β-NiGa, compare: structure by GGA-PBE → volume in PBE 12.42 Å³ per atom, formation energy in PBE -0.354 eV per atom [expt.: volume = 12.09 Å³/atom (diffraction), formation enthalpy = -91 kJ/mol (B2)]
SrIn3Ge (space group No. 107), compare: mixture by GGA-PBE → volume in PBE 28.75 Å³ per atom, formation energy in PBE -0.240 eV per atom
FeNi2P2 (space group No. 115), compare: mixture by GGA-PBE → volume in PBE 12.00 Å³ per atom, formation energy in PBE -0.472 eV per atom
Ti2B2O (space group No. 187), compare: mixture by GGA-PBE → volume in PBE 9.17 Å³ per atom, formation energy in PBE -1.602 eV per atom